* tetragonal Mg$_{3}$MnTe$_{4}$ in No. 121: HSE06 hybrid DFT calculated minimum direct band gap 3.16 eV, calculated band gap with SOC 3.00 eV
* Li2Ti3O7 in P21/m: HSE06 hybrid DFT calculated minimum direct band gap 4.89 eV, volumetric mass density 3.44 g/cm^3, energy relative to competing phases 16 meV per atom
* rhombohedral MnInAlS$_{4}$ in No. 160: HSE06 hybrid DFT calculated minimum direct band gap 1.92 eV, calculated band gap with SOC 1.79 eV
* Pr3O4Br in Cmcm: HSE06 hybrid DFT (remark: 4f levels left out) calculated minimum direct band gap 5.24 eV
* triclinic MgAl$_{2}$Si$_{2}$O$_{8}$ in No. 2: HSE06 hybrid DFT calculated minimum direct band gap 6.66 eV
* rhombohedral ZnSbO$_{3}$ in No. 146: HSE06 hybrid DFT calculated minimum direct band gap 3.03 eV
* kyanite (Al$_{2}$SiO$_{5}$): HSE06 hybrid DFT calculated minimum direct band gap 7.89 eV; vs observed: band gap = 9.4 eV (kyanite, 300 K, normal-incidence specular reflectance)
* hexagonal K$_{6}$CdTe$_{4}$ in No. 186: HSE06 hybrid DFT calculated minimum direct band gap 2.38 eV; vs observed: band gap = 2.51 eV (powder, optical)
* LiAlSe₂ in Pna2₁, orthorhombic: HSE06 hybrid DFT calculated minimum direct band gap 4.17 eV; vs observed: band gap = 3.6 eV (powder, optical band gap)
* BaY2ZnO5 in Pnma: r2SCAN meta-GGA calculated minimum direct band gap 3.67 eV, calculated band gap with SOC 3.67 eV
* tetragonal In$_{2}$GeS in No. 122: HSE06 hybrid DFT calculated minimum direct band gap 0.59 eV, calculated band gap with SOC 0.57 eV, volumetric mass density 4.98 g/cm^3, energy relative to competing phases 37 meV per atom
* CaNb2O4 in Pbcm: HSE06 hybrid DFT calculated minimum direct band gap 2.38 eV, volumetric mass density 5.53 g/cm^3, energy relative to competing phases -95 meV per atom
* trigonal Pr$_{2}$CF$_{2}$ in No. 164: HSE06 hybrid DFT (remark: 4f levels left out) calculated minimum direct band gap 1.54 eV
* ZnAlAsS in R3m: HSE06 hybrid DFT calculated minimum direct band gap 2.27 eV, calculated band gap with SOC 2.17 eV
* rhombohedral Bi$_{2}$Te$_{3}$ in No. 166: HSE06+D3 calculated minimum direct band gap 0.63 eV, volumetric mass density 8.21 g/cm^3, energy relative to competing phases -64 meV per atom; vs observed: smallest direct gap = 0.18 eV, density = 7.86 g/cm³ (trigonal)
* orthorhombic MgSiN$_{2}$: HSE06 hybrid DFT calculated minimum direct band gap 6.00 eV, volumetric mass density 3.16 g/cm^3, energy relative to competing phases -215 meV per atom; vs observed: density = 3140 kg/m³, or 3.14 g/cm³ (ceramic, 300 K); MgSiN2 (Pna21): smallest direct gap = 6.35 eV (film, optical transmittance)
* orthorhombic Ag$_{2}$HgSiO$_{4}$ in No. 42: HSE06 hybrid DFT calculated minimum direct band gap 1.55 eV, calculated band gap with SOC 1.10 eV
* orthorhombic SrTi$_{2}$O$_{5}$ in No. 59: HSE06 hybrid DFT calculated minimum direct band gap 4.94 eV, volumetric mass density 3.92 g/cm^3, energy relative to competing phases -7 meV per atom
* thortveitite-type Cd$_{2}$As$_{2}$O$_{7}$: HSE06 hybrid DFT calculated minimum direct band gap 4.18 eV, calculated band gap with SOC 3.69 eV
* AgCuHgGeS4 in I-4: HSE06 hybrid DFT calculated minimum direct band gap 1.07 eV
* tetragonal HfGeO$_{4}$ in No. 141: HSE06 hybrid DFT calculated minimum direct band gap 6.30 eV, calculated band gap with SOC 6.30 eV
* orthorhombic La$_{2}$TiO$_{5}$: HSE06 hybrid DFT calculated minimum direct band gap 5.26 eV, calculated band gap with SOC 5.12 eV
* rhombohedral As$_{2}$Te$_{2}$S in No. 166: HSE06 hybrid DFT calculated minimum direct band gap 1.11 eV
* orthorhombic Cs$_{3}$TaO$_{4}$ in No. 62: HSE06 hybrid DFT calculated minimum direct band gap 5.04 eV, calculated band gap with SOC 5.04 eV, volumetric mass density 5.21 g/cm^3, energy relative to competing phases -121 meV per atom